DFT results

As2Ni5Sn in #71 by MACE-MPA-0 (machine-learned potential) => enthalpy of formation -0.2 eV per atom
FeNi6Zr in #123 by MACE-MPA-0 (machine-learned potential) => enthalpy of formation -0.2 eV per atom
Cd2CuScTe4 in #40 by B3PW91 (remark: doubtful: it includes the strain energy of another functional's geometry) => ΔE relative to the I-42m configuration 12.19 meV per atom
C24H12 in P21/c, at 1 GPa by rVV10 (remark: without LO-TO splitting) => top zone-centre optical mode 3141 1/cm
Y2CoMnCSi2 in Cm, -1% uniaxial strain along [001] by r2SCAN => a 10.57 angstrom, unit cell dimension b 3.934 angstrom, c 6.683 angstrom, theoretical density 5.559 g/cm³, ⟨dNN⟩ 2.145 angstrom, shortest Co–X distance (X in the first shell) 1.825 angstrom
GeI6Mn2 in #162 by rev-vdW-DF2 => bulk modulus K 18 GPa
InO4W in #164 by DD-r²SCANH => computed direct band gap 6.569 eV
In9Ir2Sr in #191, biaxial ε∥ = +2.4%, (11-20) plane by PBEsol => atomic volume 25 Å³/atom
simple cubic Sn by LDA => atomic volume 27 Å³/atom [experiment: Sn (I41/amd): volume 27.06 Å³/atom (298 K, diffraction)]
AgBC4N4 in P-43m, -1.6% biaxial strain in the (001) plane by GAM => median optical transition energy 7.747 eV, energy difference ΔE with respect to the unstrained lattice 0.205 meV per atom, ⟨σ∥⟩ (tension positive) -0.110 GPa
AuFeHfSi2 in #119 by r²SCAN-L => density of states within about 0.2 eV of the Fermi energy 0.577 states/eV per atom
AgCuAlInSe4 in I-4 by PBEsol => atomic volume 24 Å³/atom
SbO2 in C2/c, on the lattice of BiO2 by GW (G0W0@r²SCAN) => computed direct band gap 3.184 eV [experiment: unstrained SbO2 (Pna21): band gap 3.26 eV (powder, UV-vis absorption at room temperature)]
Fe4PdPt in #216, magnetic configuration: parallel by AM05 => density of states within about 0.2 eV of the Fermi energy 0.809 states/eV per atom, maximum local spin moment 2.326 μ_B
Ge5SeSnTe5 in #6 by PET-OMat-S (machine-learned potential) => bulk modulus K 31 GPa
CdGeK2O4 in #82 by r2SCAN => shear modulus (VRH average) 15.88 GPa, Young's modulus (Voigt–Reuss–Hill average) 43.32 GPa, C11 120.1 GPa, C12 34.66 GPa, C13 47.43 GPa
ScRuC2 in P4/nmm by r2SCAN => density of states within about 0.2 eV of the Fermi energy 0.530 states/eV per atom, shear modulus (VRH average) 58.00 GPa, Young's modulus (Voigt–Reuss–Hill average) 159.2 GPa, C11 274.6 GPa, C12 165.3 GPa, C13 158.2 GPa
ordered Zr0.5Ti0.5Si in #25, at 9 GPa by LDA => computed E_gap 0.0 eV
SrLi2Pt in Cmcm by PET-OMat-S (machine-learned potential) => frequency of the lowest Γ-point optical mode (negative values denote imaginary frequencies) 41.67 1/cm
Au4Cu5Ta in #12 by PBEsol => atomic volume 14 Å³/atom
BPd6Zn2 in #225 by PET-MAD-S 1.6 (machine-learned potential) => atomic volume 14 Å³/atom
Bi2CoIn2Ni in #160, lattice parameters set to In2CoNiSb2 values by r2SCAN => ⟨dNN⟩ 2.663 angstrom, average distance from the Bi site to the atoms in its nearest-neighbour shell 2.847 angstrom
SiH2Br2 in C2/c by optB86b-vdW => computed E_gap 4.8 eV
NiSi4TiW2 in #6, +1.2% strain applied along the [010] axis by PET-OMat-S (machine-learned potential) (remark: doubtful: it relaxed to a cell whose proportions differ from the given one's by over 8%) => energy difference ΔE with respect to the unstrained lattice 0.794 meV per atom, uniaxial tensile stress (negative in compression) 1.643 GPa
CCuNO in #186 by r2SCAN => enthalpy of formation -0.2 eV per atom
HgMg5Se4Te2 in P3m1 by PBEsol+D3 (remark: doubtful: it includes the strain energy of another functional's geometry) => enthalpy of formation -0.9 eV per atom
InPd2Pr in #225 by r2SCAN (remark: doubtful: the run may have ended in a false, metastable or unconverged electronic or spin state) => magnetic moment per atom 0.5 μ_B/atom
Rb2BaIrO4 in I-4m2, on the lattice of K2BaIrO4 by optPBE-vdW => maximum local spin moment 1.562 μ_B
Mn2MoN in P-6m2 by N12 => atomic volume 10 Å³/atom
Ti8AgPdZn2 in I4/mmm, +1% uniaxial strain along [001], other dimensions held by r2SCAN => ⟨dNN⟩ 2.786 angstrom, shortest Ag–X distance (X in the first shell) 2.840 angstrom, largest Ag–ligand distance in the first coordination shell 2.993 angstrom
CoGe3Pd3Ti2 in #38 by PBEsol => a 3.701 angstrom, unit cell dimension b 11.09 angstrom, c 6.479 angstrom, theoretical density 8.639 g/cm³, ⟨dNN⟩ 2.513 angstrom
AlFe3Mg2 in #166 by PET-OMat-S (machine-learned potential) => C44 54.28 GPa, Poisson's ratio (Hill) 0.239, longitudinal sound velocity vl (polycrystalline) 6.012 km s⁻¹, transverse elastic wave velocity in the polycrystal 3.521 km s⁻¹, elastic Debye temperature θD 474.9 K